First-principles data

Calculations on t-hafnium oxide(100) surface (7.1 Å thin film) with HSE06@PBE yield an electron affinity of 1.45 eV. Experiment gives HfO2 (phase not stated) an electron affinity of 2.7 eV.
With EAM (force field), we obtain for L12 AgPd₃ a shear modulus (Hill average) of 43.01 GPa, a Young's modulus (Hill average) of 119.1 GPa, an energy of mixing from Ag and Pd in the Fm-3m structure of 55.25 meV/atom, a Poisson's ratio (Hill average) of 0.384, a longitudinal speed of sound in a polycrystal of 4.427 km/s and a transverse speed of sound in a polycrystal of 1.918 km/s.
With HSE06@PBE, we obtain for trigonal GeBi₂Sb₂Te₇ (P-3m1) a calculated widest gap near the Fermi level of 0.425 eV and a calculated gap between filled and empty levels of 0.425 eV.
With vdW-DF-cx, we obtain for baddeleyite-type NbNO(010) surface (7.5 Å thin film) a calculated smallest direct gap of 0.953 eV. Experimentally, NbNO (P21/c) has an optical gap of 2.1 eV (at an unstated temperature, on a film).
With GGA-PBE, we obtain for trigonal CaCd₂P₂(11-20) surface (P-3m1) (8.5 Å thin film) (remark: doubtful: it includes the strain energy of another functional's geometry) a surface energy of 0.71 J/m2.
With HSE, we obtain for rhombohedral InScNP(11-20) surface (R3m) (7.5 Å thin film) an ionization energy of 5.28 eV.
With DFT-LDA, we obtain for wurtzite zinc selenide(10-10) surface (10.5 Å thin film) an ionization energy of 5.88 eV. In the lab, ZnSe (phase not stated) shows an ionisation energy of 6.82 eV (photothreshold).
Calculations on a two-dimensional structure of ordered Sn₀.₅Ge₀.₅Te with HSE (remark: doubtful) yield an ionization energy of 4.70 eV.
With r²SCAN, we obtain for a (11-20) thin film of Ce₂NAs (slab thickness of about 8 Å, indexed in the ordered cell, Ce atoms nearest the surface replaced with Y) a largest spin moment on one atom of 0.703 μB.
With GGA-PBEsol, we obtain for orthorhombic ordered ZnS₀.₄Se₀.₄Te₀.₂(010) surface (Imm2) (4.0 Å thin film) an electron affinity of 3.33 eV.
Calculations on a two-dimensional structure of BiSc₂SbSe₂Te₄ with HSE (remark: doubtful) yield an ionization energy of 5.59 eV.
Calculations on orthorhombic CsRb₃Na₂O₆ (Pmm2) with GGA-PBEsol yield a mean electron effective mass of 1.56 m_e.